Simulation summary

formula; symmetry; system; functional; remark; result; measured
mikasaite (Fe2S3O12); -; under biaxial strain of +2% in the (0001) plane; DFT-PBEsol; -; calculated band gap 0.91 eV; -
ordered PbZr0.5Ti0.5O3; P4mm, #99; -; DFT-PBEsol; doubtful; effective mass of electrons 0.83 m_e; -
SnGe5N8; F-43m; -0.8% uniaxial strain along [001]; PET-MAD-S 1.6 (machine-learned potential); -; "strain energy Es 0.480 meV per atom; stress along the uniaxial loading direction (positive for tension) -1.818 GPa"; -
copper; I4/mmm, #139; -; EAM (force field); doubtful: it relaxed to a cell whose proportions differ from the given one's by over 8%; "Hill-averaged shear modulus GH 31.67 GPa; Young's modulus (Voigt–Reuss–Hill average) 87.67 GPa; elastic stiffness coefficient c11 131.3 GPa; elastic stiffness coefficient c12 123.6 GPa; elastic stiffness coefficient c44 87.92 GPa; isotropic Poisson ratio (VRH) 0.384"; "Cu (Fm-3m): shear modulus = 48 GPa (bulk); Cu (phase not stated): Young's modulus = 117 GPa (73 K), Poisson's ratio = 0.34 (298 K, approximate, includes dilute alloys)"
ordered Ba0.5Ca0.5F2; R-3m, #166; -; DFT-PBE; -; formation energy from the elements -3.85 eV per atom; -
Co2Fe3V3; P-4m2, #115; -; DFT-PBEsol; -; formation energy from the elements -0.10 eV per atom; -
o-hafnium(IV) oxide; Pca2_1, #29; -; DFT-PBE; without LO-TO splitting; highest phonon wavenumber at q = 0 (without LO–TO splitting) 720 cm⁻¹; HfO2 (P21/c): highest zone-centre phonon = 773 cm⁻¹ (Raman scattering)
ordered Nb0.5Ta0.5; P4/mmm, #123; -; SCAN; -; DOS near EF (about ±0.2 eV) 1.097 states/eV per atom; -
calcite-type aluminium orthoborate; -; -; DFT-PBEsol; -; static dielectric constant 8.5; -
Nb3Zr; Cmmm, #65; under biaxial strain of +2.4% in the (001) plane; DFT-PBEsol; -; "DOS near EF (about ±0.2 eV) 1.557 states/eV per atom; mean magnitude of the group velocity on the Fermi surface 3.548 10⁵ m/s; strain energy Es 4.949 meV per atom; mean in-plane normal stress in the tension-positive convention 2.517 GPa"; -
Zn2MnLa; P4/mmm, #123; -; DFT-PBEsol; -; "DOS near EF (about ±0.2 eV) 0.776 states/eV per atom; mean magnitude of the group velocity on the Fermi surface 3.715 10⁵ m/s; near-EF spin polarization -14.32 %; maximum atom-resolved spin moment 3.359 μ_B"; -
HfZrNbN3; Imm2; -; DFT-PBE; -; DOS near EF (about ±0.2 eV) 0.331 states/eV per atom; -
Cd2Cu2N; P4/mmm, #123; -; DFT-PBEsol; doubtful: it relaxed to a cell whose proportions differ from the given one's by over 8%; formation energy from the elements 0.30 eV per atom; -
Ca3La3Sn2; Pmmm; -1.5% biaxial strain in the (001) plane; DFT-PBEsol; -; cell volume per atom 30.0 Å3/atom; -
delta-divanadium pentoxide; -; -; DFT-PBE; -; "calculated density 4.041 g/cm^3; mean NN distance 1.703 Å; lattice parameter a 11.97 Å; b-axis length 4.713 Å; length of lattice vector c 5.446 Å; ∠(a, c) of the conventional cell 103.4 degrees"; "a = 11.972, b = 4.702, c = 5.325 Å (powder, X-ray diffraction, on the paper's own axes); V2O5 (Pmmn): density = 3.34 g/cm³"
WTaC2; R-3m; -; DFT-PBE; -; calculated band gap 0.00 eV; -
PbAg4SrO4; C2, #5; under biaxial strain of -1.5% in the (010) plane; DFT-PBE; -; "lattice parameter a 8.793 Å; b-axis length 9.212 Å; length of lattice vector c 6.316 Å; calculated density 6.910 g/cm^3; mean NN distance 2.131 Å; shortest Ag–neighbor distance in the first coordination shell 2.070 Å"; -
Sr3MnVO6; R-3c; -; PBE+U; -; total magnetic moment per atom 0.36 μ_B/atom; -
Cr2As; P4/nmm; -; DFT (LDA); doubtful: it includes the strain energy of another functional's geometry; formation energy from the elements -0.05 eV per atom; -
Ru2ScY4Mg; R-3m, #166; -; PET-OMat-S (machine-learned potential); -; B0 69 GPa; -
Hf2LaKO6; C2/m, #12; -; DFT-PBE; -; mean distance between the lanthanum site and the 6 closest atoms 2.440 Å; -
GaY4N5; R-3m, #166; -; DFT (LDA); -; reciprocal of the direction-averaged inverse hole effective mass 0.499 m_e; -
CdMg5O6; C2/m, #12; -; MACE-MPA-0 (machine-learned potential); -; formation energy from the elements -2.50 eV per atom; -
elemental phosphorus; -; 2D sheet; PBE+D3; -; electron affinity (EA) 4.32 eV; -
lanthanum aluminium oxide; Imma, #74; under biaxial strain of +1.2% in the (001) plane; r2SCAN+D4; -; calculated band gap 4.26 eV; unstrained LaAlO3 (perovskite, R-3c): band gap = 5.6 eV
kesterite-type copper zinc tin selenide; -; uniaxial strain ∥ [001]: -4.5%; DFT-PBE; -; cell volume per atom 23.7 Å3/atom; unstrained Cu2ZnSnSe4 (I-42m): volume = 22.93 Å³/atom (diffraction)
ZnTe; F-43m; +2% biaxial strain in the (111) plane; GW (G0W0 from PBE); -; calculated band gap 1.67 eV; unstrained ZnTe (zincblende, F-43m): band gap = 2.28 eV (300 K)
rock-salt lanthanum monoantimonide; -; under biaxial strain of -2% in the (001) plane; DFT-PBE; -; "DOS near EF (about ±0.2 eV) 0.145 states/eV per atom; strain energy Es 13.11 meV per atom; mean in-plane normal stress in the tension-positive convention -3.134 GPa"; -
HfZrO4; P-4m2; -; DFT-PBE; -; cell volume per atom 11.4 Å3/atom; -
ZrN; P-6m2; -; DFT-PBE; -; "elastic stiffness coefficient c13 78.83 GPa; elastic stiffness coefficient c33 606.6 GPa; elastic stiffness coefficient c44 67.86 GPa"; -
ordered Hf0.75Zr0.25O2; Amm2, #38; uniaxial strain ∥ [001]: +1%; BLYP; -; cell volume per atom 12.0 Å3/atom; -
ordered Al0.75In0.25N; Cm, #8; uniaxial strain ∥ [010]: +1.5%; GW (G0W0 from PBEsol); -; calculated lowest direct bandgap 3.627 eV; -